Simulation summary

We ran vdW-DF3-opt2 on ZnCa₂O₃ [Immm] and found that its calculated electronic band gap is 2.78 eV.
We ran DFT-LDA on an ultrathin sheet of TiTe₂ [P6₃mc] (thickness of 2 layers) and found that its electron work function is 5.10 eV. Measurements on TiTe2 (1T-CdI2 type, P-3m1) find a work function of 5.5 eV ((001) face, very-low-energy electron diffraction).
When antimony on the arsenic site (site 3 of 4) in AlIn₂PAs₂ [P3m1] (1/16 substitution) is calculated with r²SCAN, the a-axis length is 4.179 angstrom, the lattice parameter c is 20.54 angstrom, the average of the 4 shortest interatomic distances from the doping site is 2.687 angstrom and the relative change in volume per atom is 1.002 %.
We ran GGA-PBEsol on Y3CuGa2Al3 [P-62m] and found that its formation energy per atom is -0.64 eV per atom.
When Se substituting for Si (site 2 of 2) in coesite (SiO2) [C2/c] (1 in 8) is calculated with r²SCAN+rVV10 (remark: doubtful: it includes the strain energy of another functional's geometry), the energy of substitution is 9.05 eV.
When Al₃MnY₃Ge₂ [P-62m] is calculated with WC, the N(E) within ~0.4 eV of E_F is 0.508 states/eV per atom, the degree of spin polarisation around E_F is -48.36 %, the maximum atom-resolved spin moment is 1.822 μ_B, the magnetocrystalline anisotropy energy (positive for an easy axis) is -0.029 meV/atom, the MAE per unit volume (positive for easy-axis anisotropy) is -0.245 MJ/m³ and the orbital magnetic moment μ_L of the most magnetic species is 0.043 μ_B.
We ran r²SCAN on a (10-10) film of Hf3RhCo2Al3 (about 12 Å thick (on the ordered crystal's own axes), with Ti for the outermost Hf) and found that its N(E) within ~0.2 eV of E_F is 0.719 states/eV per atom.
When NiRu₂Y₃ [P4/mmm] is calculated with GGA-PBEsol, the N(E) within ~0.4 eV of E_F is 0.538 states/eV per atom, the arithmetic mean of the Voigt and Reuss shear moduli is 48.95 GPa, the VRH Young's modulus is 128.3 GPa, the single-crystal elastic constant C11 is 207.7 GPa, the single-crystal elastic constant C12 is 65.58 GPa and the single-crystal elastic constant C13 is 70.03 GPa.
When lead on the indium site in a sheet of InSbSe₃ (dopant: Pb, 25%) is calculated with DFT-LDA (remark: doubtful: the moment doesn't fit the electron count, so bands are partly filled on this k-mesh), the calculated maximum gap around the Fermi energy is 0.397 eV and the calculated HOMO-LUMO gap is 0.000 eV.
We ran r²SCAN on the (010) surface plane of Al₂InSb₃ [Imm2] (13.3 Å thin film) and found that its average nearest-neighbour interatomic distance is 2.690 angstrom, its z_max − z_min of the slab's atomic positions is 11.88 angstrom and its shortest nearest-neighbor distance is 2.647 angstrom.
We ran r²SCAN on the (0001) surface plane of Ir₃Nb [P6₃/mmc] (8.9 Å thin film) and found that its γ_surf is 2.79 J m-2.
When germanium on the tin site (site 1 of 2) in ordered Sr₀.₅Ca₀.₅SnTe₂ [P2/m] (1/8 substitution) is calculated with optB88-vdW (remark: doubtful: it includes the strain energy of another functional's geometry), the energy of substitution is 0.64 eV.